First-principles data

## B2 AuZn [Pm-3m], +1% biaxial strain in the (001) plane
AM05 results
mean atomic volume: 15 Å³ per atom
measured: unstrained AuZn (Pm-3m): volume = 15.48 Å³/atom (diffraction)

## Eu3Pd4Ag2Sb5 [Pmmn]
PBE+U results
mean atomic volume: 24 Å³ per atom

## B2 cobalt aluminide [Pm-3m]
DFT (PBEsol) results
mean atomic volume: 11 Å³ per atom

## Ni4GeSi [Pmc21], -0.8% biaxial strain in the (100) plane
DFT (PBEsol) results
mean atomic volume: 11 Å³ per atom